crystal & symmetry & case & measured & functional & remark & result \\
\hline
AgGaTe2 & Amm2 & - & AgGaTe2 (chalcopyrite, I-42d): band gap 1.32 eV (direct) & HSE06 & - & calculated band-gap energy 0.00 eV \\
monoclinic C10H8N6 & P21/c & - & volume 10.30 Å³/atom (288 K, diffraction) & r²SCAN+D3(BJ) & - & V/N 9.7 Å^3/atom \\
AlGaWO6 & P-31c & - & - & PBEsol & - & V/N 9.9 Å^3/atom \\
orthorhombic C4H12CdI2N4S4 & Fdd2 & - & - & rVV10 & - & m_e* 2.04 m_0 \\
cubic Fe2MnNi intermetallic & Fm-3m & - & - & LDA & - & near-Fermi-level density of states (DOS, window half-width ≈ 0.2 eV) 2.176 states/eV per atom; mean magnitude of the group velocity on the Fermi surface 1.319 10⁵ m/s; spin polarisation in the vicinity of the Fermi level -10.33 %; maximum spin magnetic moment on a single atom 2.406 μ_B \\
C15H7Cl2N4O2 & P21/c & at 1 GPa & - & HSE12s & - & m_e* 0.79 m_0 \\
tetragonal Sn8CdTlZn6Ba4 & I-42m & - & - & SOGGA & - & calculated band-gap energy 0.00 eV \\
Ti4MoCu3 & P4/mmm & - & - & MACE-MPA-0 (machine-learned potential) & - & E_form -0.10 eV per atom \\
triclinic C3S8 & P-1 & external pressure of 2 GPa & - & HSE06+D3(BJ) & - & calculated lowest direct bandgap 2.443 eV \\
tetragonal BaNa2SiSe4 & I-42m & - & - & MVS & - & m_e* 0.45 m_0 \\
Sn5SiGe6 & P3m1 & -2% biaxial strain in the (0001) plane & - & LDA & - & calculated band-gap energy 0.00 eV \\
tetragonal MgRh4CoGa2 intermetallic & P4/mmm & strained +1.2% in shear between [001] and [110] & - & r2SCAN & doubtful: the cells may be in different spin or electronic states, so their differences needn't come from the stated change & strain energy E_s -1.106 meV/atom \\
perovskite InBiO3 & Pna21 & +0.8% uniaxial deformation along [010] & - & r2SCAN & doubtful & directional harmonic mean hole mass ⟨1/m_h*⟩⁻¹ 2.738 m_0 \\
rhombohedral iron silicide (Fe6Si) & R-3m & ferromagnetic & - & PBEsol+SOC & - & near-Fermi-level density of states (DOS, window half-width ≈ 0.2 eV) 0.842 states/eV per atom; maximum spin magnetic moment on a single atom 2.338 μ_B; maximum on-site orbital magnetic moment (absolute value) 0.054 μ_B \\
tetragonal Co4Cu3 intermetallic & I4/mmm & -3% uniaxial deformation along [100] & - & MEAM (force field) & - & strain energy E_s 7.148 meV/atom; uniaxial stress (+ tensile, − compressive) -6.918 GPa \\
orthorhombic strontium palladium iron arsenide (SrPdFeAs2) & F222 & +2.4% uniaxial deformation along [001] & - & r2SCAN & - & total magnetic moment per atom 0.00 μB/atom \\
tetragonal Li2CdSiTe4 & I-42m & - & - & AM05 & - & calculated band-gap energy 1.26 eV \\
orthorhombic Cd3STe2 & Imm2 & - & - & PBEsol & - & m_e* 0.06 m_0 \\
orthorhombic cadmium lead arsenide (CdPbAs2) & Ama2 & - & - & MACE-MPA-0 (machine-learned potential) & - & G_Hill 12.11 GPa; Young's modulus E in the Hill approximation 33.30 GPa; Hill-averaged Poisson ratio 0.376; aggregate compressional wave velocity V_P 3.105 km s⁻¹; v_t (polycrystal) 1.387 km s⁻¹; elastic-constant Debye temperature T_D 148.3 K \\
AlCo2Cu5 & C2/m & - & - & EAM (force field) & - & V/N 12.2 Å^3/atom \\
cubic LiIrNiGa intermetallic & F-43m & - & - & r2SCAN & - & V/N 12.1 Å^3/atom \\
trigonal ZnAg3KC6N6 & P312 & - & - & PBEsol & doubtful: it relaxed to a cell whose proportions differ from the given one's by over 8% & directional harmonic mean hole mass ⟨1/m_h*⟩⁻¹ 0.749 m_0 \\
Co3Pt2Fe3 & R-3m & - & - & r2SCAN & - & total magnetic moment per atom 1.99 μB/atom \\
tetragonal calcium aluminum sulfide (CaAl2S4) & I422 & +1.6% uniaxial deformation along [100] & - & r2SCAN & - & directional harmonic mean hole mass ⟨1/m_h*⟩⁻¹ 1.171 m_0; strain energy E_s 0.550 meV/atom; uniaxial stress (+ tensile, − compressive) 0.554 GPa \\
La4Ti3O12 & R-3 & +0.8% biaxial strain in the (0001) plane & - & r2SCAN & - & directional harmonic mean hole mass ⟨1/m_h*⟩⁻¹ 1.287 m_0; strain energy E_s 1.528 meV/atom; average in-plane stress (tensile positive) 2.758 GPa \\
triclinic vanadium sulfide (VS3) & P-1 & strained +4.5% in shear between [100] and [010] & - & BEEF-vdW & doubtful: so small a gap may close between the k-points & calculated band-gap energy 0.05 eV \\
monoclinic AlAg2Cu5 intermetallic & C2/m & - & - & EAM (force field) & - & lowest optical phonon frequency at Γ (imaginary shown as negative) 65.00 cm-1 \\
hexagonal MoAu5 intermetallic & P-62m & - & - & EAM (force field) & - & compression modulus 158 GPa \\
Bi2GeN2O2 & P-3m1 & - & - & PBEsol & - & photon energy at which the absorption coefficient reaches 10 μm⁻¹ 1.980 eV; spectral reflectance at 589 nm 33.82 %; real part of the complex refractive index at 589 nm 3.685; imaginary refractive index (589 nm) 0.570; real part of the complex refractive index at 193 nm 1.786; imaginary refractive index (193 nm) 1.720 \\
tetragonal Pt5Zn intermetallic & P4/mmm & - & - & vdW-DF-cx & - & lowest optical phonon frequency at Γ (imaginary shown as negative) 49.08 cm-1 \\
Nb2Co8NiAl & P3m1 & - & - & r2SCAN & - & near-Fermi-level density of states (DOS, window half-width ≈ 0.4 eV) 1.037 states/eV per atom; spin polarisation in the vicinity of the Fermi level -39.60 %; maximum spin magnetic moment on a single atom 1.811 μ_B \\
orthorhombic aluminum titanium oxide (Al2TiO5) & Pnnm & external pressure of 20 GPa & - & PBEsol & - & V/N 10.5 Å^3/atom \\